Simulation summary

At the PET-OMat-S (machine-learned potential) level, Hf2MoCN2 (P3m1) (-1% biaxial strain in the (0001) plane) shows a strain-induced change in total energy of 3.166 meV per atom and a mean in-plane stress (negative in compression) of -4.344 GPa.
At the PBE level, InV2Nb (No. 40) (-0.75% biaxial strain in the (001) plane) shows a largest Nb–ligand distance in the first coordination shell of 3.105 angstrom and a strain component in the direction normal to (001) of 0.896 %.
At the WC level, Al3In3P5As (No. 25) (remark: doubtful) shows an electron effective mass of 0.14 m0.
According to PBE, barium ditelluride (No. 140) (+1% biaxial strain in the (001) plane) has a hole effective mass (harmonic mean over directions) of 0.386 m0, a strain-induced change in total energy of 1.415 meV per atom and a mean in-plane stress (negative in compression) of 0.559 GPa.
According to PBE+D3(BJ), WSeTe (No. 186) has a minimum optical phonon frequency ω_min at the Γ point (imaginary modes negative) of 27.80 1/cm.
According to PBE, Cd2ZnSe3 (I-4m2) has an E_form of -0.65 eV atom⁻¹.
At the PBEsol level, Ni2PdPtSi4 (No. 6) (remark: doubtful: it includes the strain energy of another functional's geometry) shows an E_form of -0.61 eV atom⁻¹.
At the SevenNet-0 (machine-learned potential) level, tantalum diboride (No. 194) shows an isotropic shear modulus μ (Hill approximation) of 128.1 GPa, an E_Hill of 335.7 GPa, a stiffness matrix element C11 of 478.3 GPa, a stiffness matrix element C12 of 180.5 GPa, a stiffness matrix element C13 of 192.7 GPa and a stiffness matrix element C33 of 580.0 GPa. When TaB2 (P6/mmm) is measured, the shear modulus is 228 GPa (powder) and the Young's modulus is 550 GPa.
At the HSE06@PBE level, A-lanthanum oxide (+3% uniaxial strain along [11-20]) shows a calculated lowest direct bandgap of 5.784 eV. As measured, La2O3 (C-form, Ia-3) has an optical gap of 5.6 eV (film, onset of strong absorption, UV absorption edge).
At the GW (G0W0@PBE) level, rock-salt MgSe (Fm-3m) shows a calculated lowest direct bandgap of 3.469 eV. Experimentally, MgSe (zinc blende, F-43m) has a band gap of 4.05 eV (300 K).
According to HSE06@PBE, AlGa5P6 (No. 6) (+3% biaxial strain in the (001) plane, other dimensions held) has a calculated lowest direct bandgap of 2.124 eV.
According to PBEsol, AlV2O4 (Fd-3m) (started as Imma) (remark: not the ground state; doubtful) has an energy relative to the Fd-3m phase of -0.05 meV per atom.